DFT results

compound  space group  system  functional  remark  result  lab value
N4TaTiW2  No. 156  at 6 gigapascals  DFT-r2SCAN  -  density of states within about 0.2 eV of the Fermi level 0.479 states/eV per atom  -
wurtzite GaP  No. 186  -  DFT-PBEsol  -  volume 21 Å³ per atom  GaP (F-43m): volume = 20.24 Å³/atom (diffraction)
LaO6Sc2Y  No. 164  +0.75% isotropic strain within the (0001) plane  PET-OMat-S (machine-learned potential)  -  volume 15 Å³ per atom  -
ordered AlAs0.5Sb0.5  No. 156  uniaxial ε_[1-100] = +2%, ε_⊥ = 0  PBEsol0  -  computed band gap 1.6 eV  -
AgLuSe2  No. 19  -1.2% uniaxial strain parallel to [100]  DFT-r2SCAN  -  lattice constant a 4.096 Å; lattice constant b 6.828 Å; lattice constant c 13.64 Å; density 7.676 g/cm³; mean distance to the nearest neighbour 2.732 Å; shortest distance from Se to its first shell of neighbours 2.705 Å  unstrained AgLuSe2 (orthorhombic, AgErSe2 type, P212121): density = 7.64 g/cm³ (X-ray density)
GaLi2Rh  No. 216  in the unit cell of Li2AuGa  MACE-MPA-0 (machine-learned potential)  -  lowest optical phonon at the zone centre (negative if imaginary) 123.7 cm⁻¹  -
BaAg2TiSe4  I222  -3% biaxial strain in the (010) plane, other dimensions held  DFT-PBE  -  energy relative to the unstrained cell 12.46 meV/atom; mean in-plane stress, positive in tension -2.522 GPa  -
Li2Pb5  No. 127  -  PET-OMAD-S (machine-learned potential)  -  volume 27 Å³ per atom  -
LiNbO3-type FeO3Ti  -  +2.4% uniaxial strain parallel to [0001]  DFT-PBE  -  lattice constant a 5.075 Å; lattice constant c 14.15 Å; density 4.789 g/cm³; mean distance to the nearest neighbour 1.939 Å; shortest distance from Fe to its first shell of neighbours 2.054 Å; longest distance from Fe to its first shell of neighbours 2.127 Å  unstrained FeO3Ti (LiNbO3-type, R3c): a = 5.124, c = 13.747 Å (hexagonal setting, synchrotron powder XRD); unstrained FeO3Ti (wangdaodeite (LiNbO3 type), R3c): density = 4.9 g/cm³
cubic Br3CsSr  No. 221  -  HSE06@PBE  -  computed smallest direct gap 5.611 eV  -
CaGa2P2  No. 194  +0.8% isotropic strain within the (0001) plane  DFT-PBE  -  energy relative to the unstrained cell 1.103 meV/atom; mean in-plane stress, positive in tension 1.146 GPa  -
MoS2Se2W  No. 6  -1.5% isotropic strain within the (001) plane  PBE+D3(BJ)  -  lowest optical phonon at the zone centre (negative if imaginary) 127.0 cm⁻¹  -
nordenskiöldine (B2CaO6Sn)  -  at 16 gigapascals  DFT-PBE  -  hole mass (harmonic mean over directions) 2.395 m_e  -
AlBiGaInSb4  No. 5  -  PET-OMAD-S (machine-learned potential)  -  volume 33 Å³ per atom  -
MgO6Pb2Te  No. 225  -  DFT-PBE  without LO-TO splitting  highest zone-center phonon 728 cm⁻¹  highest zone-centre phonon = 761 cm⁻¹ (powder, Raman)
CoCu  No. 156  -  DFT-r2SCAN  -  computed band gap 0.0 eV  -